{"formula": "monoclinic Ir₅Pt₃Ni₂", "sg": "Cm", "case": "Cm atomic arrangement with 55% mixed pairs", "xc": "r²SCAN", "cell volume per atom [Å3/atom]": 13.9}
{"formula": "monoclinic AsSe₂", "sg": "C2/m", "xc": "vdW-DF2", "cell volume per atom [Å3/atom]": 29.5}
{"formula": "monoclinic MnAlB", "sg": "C2/m", "xc": "PET-OMat-S (machine-learned potential)", "cell volume per atom [Å3/atom]": 10.5}
{"formula": "orthorhombic FeCo₄Pd₂Pt₃", "sg": "Pmm2", "case": "external pressure of 5 GPa", "xc": "GGA-PBEsol", "cell volume per atom [Å3/atom]": 12.7}
{"formula": "rhombohedral ZnCN₂ (zinc cyanamide)", "sg": "R3̄m", "case": "+1% [11̄00] uniaxial strain", "lab value": "unstrained ZnCN2 (I-42d): volume = 13.16 Å³/atom (293 K, diffraction)", "xc": "vdW-DF2", "cell volume per atom [Å3/atom]": 11.8}
{"formula": "tetragonal TiPtGe", "sg": "P4/nmm", "xc": "r²SCAN", "cell volume per atom [Å3/atom]": 18.5}
{"formula": "FeSi-type cobalt monogermanide", "case": "biaxially strained by -1.2% in the (001) plane", "xc": "PET-OMat-S (machine-learned potential)", "cell volume per atom [Å3/atom]": 12.3}
{"formula": "rhombohedral V₄W", "sg": "R3̄m", "case": "external pressure of 3 GPa", "xc": "PET-OMat-S (machine-learned potential)", "cell volume per atom [Å3/atom]": 13.8}
{"formula": "tetragonal MgScTa", "sg": "I4mm", "xc": "MACE-MPA-0 (machine-learned potential)", "cell volume per atom [Å3/atom]": 20.8}
{"formula": "orthorhombic NaB₆C", "sg": "Amm2", "xc": "GGA-PBEsol", "cell volume per atom [Å3/atom]": 8.0}
{"formula": "tetragonal VPt₃Zn₂", "sg": "P4/mmm", "case": "biaxially strained by -0.8% in the (001) plane", "xc": "r²SCAN", "cell volume per atom [Å3/atom]": 14.1}
{"formula": "brownmillerite Sr₂In₂O₅", "case": "biaxially strained by +1.6% in the (100) plane", "lab value": "unstrained Sr2In2O5 (Ima2): volume = 15.46 Å³/atom (diffraction)", "xc": "GGA-PBEsol", "cell volume per atom [Å3/atom]": 15.7}
{"formula": "tetragonal RuBi₄Cl₂", "sg": "I4/m", "xc": "rev-vdW-DF2", "cell volume per atom [Å3/atom]": 29.5}
{"formula": "cubic LiScRhSb", "sg": "F4̄3m", "xc": "r²SCAN", "cell volume per atom [Å3/atom]": 16.4}
{"formula": "orthorhombic VTiSi₄", "sg": "F222", "case": "biaxially strained by +3% in the (001) plane", "xc": "r²SCAN", "cell volume per atom [Å3/atom]": 13.9}
{"formula": "cubic BTO", "lab value": "volume = 12.86 Å³/atom (diffraction)", "xc": "GGA-PBEsol", "cell volume per atom [Å3/atom]": 12.6}